Computed values

formula & symmetry & system & method & remark & result & experiment \\
\hline
RbInO2 & R-3m & - & LDA & - & electron effective mass 0.27 m_0 & - \\
VRh₃ & Pm3̄m, #221 & under uniaxial strain of -2.4% in the [001] direction & HSE06 & without LO-TO splitting & top zone-centre optical mode 261 1/cm & - \\
Ni2CuPb & I4/mmm & - & LDA & - & V/N 13.0 Å^3/atom & - \\
ScIrSi & P6̄2m, #189 & - & HSEsol & - & density of states within about 0.2 eV of the Fermi energy 0.237 states/eV per atom & - \\
ZnGa₂SeSTe₂ & P1, #1 & -1% isotropic strain within the (100) plane & PBEsol & without LO-TO splitting & top zone-centre optical mode 320 1/cm & - \\
MgSi & Cmcm, #63 & - & LDA & - & V/N 18.0 Å^3/atom & - \\
Ga₃AlPAs₃ & Pmm2, #25 & +1% isotropic strain within the (001) plane & revM06 & - & calculated bandgap 3.16 eV & - \\
MgMn₂Hg₂Te₅ & Imm2, #44 & - & HSE06 & not the ground state & net magnetization 1.00 Bohr magnetons per atom & - \\
Cs₂Ca₂SbAs & P4mm, #99 & - & HSE06 & - & calculated bandgap 2.19 eV & - \\
C₇Ge₄Si & P3m1, #156 & - & OFR2 & doubtful: it includes the strain energy of another functional's geometry & ΔEf 0.76 eV per atom & - \\
Hf₃NbAl₂ & P3̄m1, #164 & - & PBEsol+SOC & - & calculated bandgap 0.00 eV & - \\
Hf₃Pb & Cmcm, #63 & - & MS-B86bl & - & density of states within about 0.2 eV of the Fermi energy 0.771 states/eV per atom & - \\
BaSeSO6 & R3 & +0.8% biaxial strain in the (0001) plane & HSE06+D3 & - & calculated minimum vertical band gap 5.513 eV; E_strained − E_unstrained 0.097 meV/atom; ⟨σ∥⟩ (tension positive) 0.394 GPa & - \\
rock salt scandium monosulfide & Fm3̄m, #225 & uniaxial ε_[001] = -2.25%, ε⊥ = 0 & PBEsol & - & calculated bandgap 0.00 eV & unstrained ScS (Fm-3m): band gap = 0 eV (metallic, no gap) \\
TaRu₃AlZn & I4/mmm, #139 & - & MS0 & - & density of states within about 0.4 eV of the Fermi energy 0.599 states/eV per atom & - \\
Ti₄N₅ & I4/m, #87 & - & HSE06 & - & V/N 10.0 Å^3/atom & - \\
SrAgSn3 & I4mm & - & PBEsol & - & density of states within about 0.2 eV of the Fermi energy 0.301 states/eV per atom & - \\
Ir2CuAl & Fm-3m & - & HSE06 & - & min. optical phonon freq. at Γ (imag. as negative) 139.0 1/cm & - \\
MgCdTe2 & P-4m2 & - & LDA & doubtful: it includes the strain energy of another functional's geometry & energy relative to the composition-weighted average of CdTe and MgTe in their F4̄3m forms 2.867 meV/atom & - \\
InGeS & P4/nmm, #129 & - & PBEsol & - & V/N 20.6 Å^3/atom & - \\
LiAlSiO₄ & I4̄, #82 & - & revTPSS & - & ΔEf -2.79 eV per atom & LiAlSiO4 (phase not stated): formation enthalpy = -2124.2 kJ/mol (298 K) \\
PtCu₃ & R3̄m, #166 & - & SOGGA & - & ΔEf -0.05 eV per atom & PtCu3 (Pm-3m): formation enthalpy = -43.2 kJ/mol, or -0.112 eV per atom \\
YPt₃P & P4mm, #99 & - & r2SCAN & - & lattice parameter along the a axis 3.975 Å; lattice constant c 5.488 Å; mass density 13.50 g/cc; average distance from each atom to its closest neighbor 2.428 Å; ⟨dNN⟩ for Pt 2.321 Å & - \\
Ba₂Zn₄Al₂SiGe & Amm2, #38 & under uniaxial strain of -0.75% in the [001] direction & HSE06 & - & V/N 21.9 Å^3/atom & - \\